* monoclinic BiSb2GaTe6 in Cm, sheet, 3-layer slab: r2SCAN+D3(BJ) cleavage energy Ecl 0.32 J m-2
* BaMgAu2Zn, (100) film, ~9 Å thick, outermost Au replaced by Cd: HSE06 calculated band gap 0.00 eV
* cubic magnesium orthogermanate in Fd-3m, Si on the O site (Si(O)), 1 out of 32: WC total magnetic moment per cell 2 μ_B, largest atomic spin magnetic moment 1.128 μ_B
* tetragonal Cd7ZnO8 in P4/mmm, Cu on the Cd site (Cu(Cd)) (site 3 of 4), 1 out of 14: optPBE-vdW degree of spin polarisation around EF -43.29 %, total magnetic moment per cell 1.127 μ_B, largest atomic spin magnetic moment 0.593 μ_B
* epsilon-iron monosilicide in P213, Os on the Fe site (Os(Fe)), 1 out of 16: HSE06 calculated widest gap in the density of states around EF 1.402 eV, calculated energy separation between the highest filled and lowest empty states 1.402 eV; vs experiment: undoped FeSi (B20 cubic chiral, P213): band gap 0.06 eV (single crystal, electrical resistivity)
* (100) tetragonal SrIrBN surface in P4/nmm, 5.6 Å thick film: rMS-RPBEl electronic DOS in a window of about ±0.2 eV centered on the Fermi energy 0.377 states/eV per atom
* monoclinic Zn8S5Te3 in Cm: PET-OMAD-S (machine-learned potential) bulk elastic modulus 62 GPa
* Ti2Mo2N3 in I4/mmm: PBEsol cell volume per atom 10.5 Å³ per atom
* trigonal AlGa2B3N6 in P31m: PBEsol conduction-band effective mass 0.57 m_e
* (10-10) hexagonal ZrTiSn surface in P-62m, 6.4 Å thick film: LDA electron work function 3.58 eV
* Fe5Co3 in R-3m, Zn substituting for Fe (next to 5 Co and 3 Fe), 1 in 20: r²SCAN electronic DOS in a window of about ±0.4 eV centered on the Fermi energy 0.381 states/eV per atom, degree of spin polarisation around EF -26.39 %, total magnetic moment per cell 73.25 μ_B, largest atomic spin magnetic moment 2.999 μ_B
* monoclinic Sn2Ge3Si7 in Pm, neutral Si on the Sn site (Si(Sn)) (next to 4 Si), 24-atom supercell, referenced to the pure elements: mBEEF (remark: doubtful: it includes the strain energy of another functional's geometry) E_form -0.30 eV
* SbAlTe3 in P-1, (100) surface, 8.1 Å film: SCAN+rVV10 calculated band gap 1.31 eV
* (001) tetragonal beryllium diphosphide surface in P41212, 8.5 Å thick film: HSEsol (remark: doubtful: it includes the strain energy of another functional's geometry) surface energy σ 0.89 J m-2
* Sr4Hf2Ti2O11 in Pm: r²SCAN E_form -3.38 eV atom⁻¹
* monoclinic Fe4RuCo4Ni in Pm: TM (remark: doubtful: it includes the strain energy of another functional's geometry) formation energy referenced to the P4/m phases of Fe5Co4Ni and Ru5Co4Ni 24.62 meV atom⁻¹
* Ga4BAs5 in R3m, neutral As vacancy (site 3 of 5), 70-atom cell: HSE12s (remark: doubtful: the k-mesh, or the interpolation on it, may be too coarse) calculated energy separation between the highest filled and lowest empty states 0.053 eV
* (001) tetragonal HfTi4C5 surface in I4/m, 8.7 Å thick film: r²SCAN surface energy σ 1.79 J m-2
* tetragonal Ge4SiC in I-4m2, neutral vacant C site (Va(C)), 30-atom supercell, referenced to the pure elements: HSE06 (remark: doubtful: it includes the strain energy of another functional's geometry) E_form -0.49 eV
* rock-salt chromium(III) nitride in Fm-3m: PET-OMat-S (machine-learned potential) (remark: not the ground state) cell volume per atom 8.8 Å³ per atom; vs experiment: volume 8.92 Å³/atom (diffraction)
* monoclinic CsC2O2 in C2/m, B on the C site (B(C)), 1 out of 16: HSEsol calculated widest gap in the density of states around EF 2.619 eV, calculated energy separation between the highest filled and lowest empty states 1.419 eV, total magnetic moment per cell 1 μ_B, largest atomic spin magnetic moment 0.111 μ_B
* (11-20) hexagonal CaPtP surface in P-6m2, 10.0 Å thick film: r²SCAN (remark: doubtful) electronic DOS in a window of about ±0.2 eV centered on the Fermi energy 0.359 states/eV per atom
* cubic Fr2TaCl6 in Fm-3m: r²SCAN electronic DOS in a window of about ±0.4 eV centered on the Fermi energy 0.844 states/eV per atom
* Ti4CoSn in P4/mcc, (101) surface, 4.0 Å film: PBEsol electron work function 4.25 eV